Calculated properties

crystal  symmetry  case  functional  remark  result  experiment
ZrSiTe  #129  (100) slab, thickness t = 20.4 Å  PBEsol  -  mean distance to the nearest neighbour 2.743 Å; distance between the film's outermost nuclei 18.94 Å; shortest distance between two atoms 2.491 Å  -
Pb$_{2}$SnS$_{3}$  #139  -  SevenNet-l3i5 (machine-learned potential)  -  energy of formation -0.50 eV per atom  -
AgCrSeTe  R3m  -  PET-OMat-S (machine-learned potential)  -  elastic constant C44 2.60 GPa; Poisson's ratio (Hill average) 0.455; longitudinal speed of sound in a polycrystal 2.970 km/s; transverse speed of sound in a polycrystal 0.858 km/s; elastic Debye temperature 95.97 K  -
SnGe$_{2}$  #187  neutral Ge self-interstitial, 36-atom supercell  HSE06+D3(BJ)  doubtful: the step to a band edge, which was taken from another method's bands, may not hold here  calculated gap between filled and empty levels 0.000 eV  -
B4 MgO  -  (10-10) slab, thickness t = 11.4 Å  PBEsol  -  calculated band gap 2.89 eV  bulk MgO (magnesia, Fm-3m): band gap = 7.8 eV
SrCa2AsBr3  P4/mmm  -  r2SCAN  -  volume 31.6 Å³ per atom  -
Sc$_{2}$S$_{2}$Se  #119  -  LDA  -  volume 22.8 Å³ per atom  -
ordered SnS$_{1.75}$Se$_{0.25}$  #6  Bi-on-Sn substitution (site 4 of 4), substitution level 1/8  revPBE+D3(BJ)  doubtful: it includes the strain energy of another functional's geometry  substitution energy 1.27 eV  -
Sn$_{2}$Cd$_{2}$Ni$_{3}$  #12  (110) slab, thickness t = 3.9 Å  LDA  doubtful: it includes the strain energy of another functional's geometry  surface energy 1.54 J/m²  -
CdI2-type HfS$_{2}$  -  freestanding sheet, 1-layer slab  optB88-vdW  doubtful: it includes the strain energy of another functional's geometry  energy of formation -1.73 eV per atom  -
Au2AgSn  Cmcm  -  PBEsol  -  lattice constant a 5.894 Å; lattice constant b 10.25 Å; lattice constant c 4.928 Å; density 13.85 g/cm³; mean distance to the nearest neighbour 2.866 Å; shortest distance between two atoms 2.856 Å  -
Hf3ZrO8  I-42m  neutral O vacancy (next to 1 Hf and 1 Zr), 24-atom cell, from the pure elements  r2SCAN  doubtful: it includes the strain energy of another functional's geometry  defect formation energy 6.55 eV  -
Ga$_{2}$Se$_{3}$  #167  -  WC  -  volume 21.9 Å³ per atom  Ga2Se3 (Cc): volume = 24.56 Å³/atom (diffraction)
ordered WGe$_{0.5}$Si$_{1.5}$  #38  (010) slab, thickness t = 9.1 Å  rev-vdW-DF2  doubtful  density of states within about 0.2 eV of the Fermi level 0.489 states/eV per atom  -
Mo3WS8  -  sheet  revPBE  -  electron affinity 4.04 eV  -
CsBa2PI2  P-6m2  -  PBE0  -  calculated widest gap near the Fermi level 2.469 eV; calculated gap between filled and empty levels 2.469 eV  -
Sn$_{3}$TiO$_{8}$  #148  -  PBEsol  -  calculated band gap 1.98 eV  -
NiPd  #166  (10-11) slab, thickness t = 7.0 Å  MACE-MPA-0 (machine-learned potential)  -  surface energy 1.61 J/m²  -
ordered In$_{0.25}$Ga$_{0.25}$Al$_{0.5}$Sb  #16  Cd-on-In substitution, Cd doping level: 25%  PBEsol  -  density of states within about 0.4 eV of the Fermi level 0.364 states/eV per atom  -
BSb  #216  (110) slab, thickness t = 5.5 Å  RPBE  -  surface energy 1.07 J/m²  -
rock-salt CaSe  Fm-3m  (001) surface, 14.7 Å film  PBEsol  -  electron affinity 2.78 eV  CaSe (Fm-3m): electron affinity = 2.32 eV (temperature dependence of conductivity and thermionic emission)
ZnBeO$_{2}$  #156  Sb-on-Zn substitution (site 1 of 3), substitution level 1/12  PBE  doubtful  net spin moment of the cell 0.117 μB; largest spin moment on one atom 0.015 μB  -
CaGeSi  R3m  (11-20) surface, 5.9 Å film  PBE  -  work function 3.57 eV  -
MoNbSe$_{2}$S$_{2}$  #156  neutral Mo antisite on the Nb site, vs. pure elements, 24 atoms/cell  PBE+D3(BJ)  -  defect formation energy 0.45 eV  -
BN  #187  freestanding sheet, 3 monolayers  HSE06  -  electron affinity 0.85 eV  BN (cubic, F-43m): electron affinity = -0.3 eV
Sb2Se3  -  neutral Se vacancy (3-fold site) in a sheet, 35-atom cell  PBEsol  -  electron affinity 4.62 eV  -
CdHgSe2  P3m1  (11-20) surface, 6.5 Å film  PW91  -  ionization potential 5.59 eV  -
α-AlNaO$_{2}$  -  (11-20) slab, thickness t = 7.2 Å  r2SCAN  -  ionization potential 5.09 eV  -
Ga$_{6}$N$_{5}$P  #8  neutral N vacancy (site 2 of 5), vs. pure elements, 24 atoms/cell  MACE-MPA-0+D3(BJ) (machine-learned potential)  -  defect formation energy 2.75 eV  -
melilite-type ZnBa$_{2}$Ge$_{2}$O$_{7}$  -  Sb-on-Ge substitution, substitution level 1/4  LDA  -  net spin moment of the cell 1 μB; largest spin moment on one atom 0.146 μB  -
ordered GaTe$_{0.5}$Se$_{0.5}$  #164  freestanding sheet, 1-layer slab  HSE06  doubtful  ionization potential 5.51 eV  -
Sc$_{2}$MgS$_{4}$  #141  Pb-on-Sc substitution, substitution level 1/8  MACE-MPA-0 (machine-learned potential)  -  substitution energy 4.45 eV  -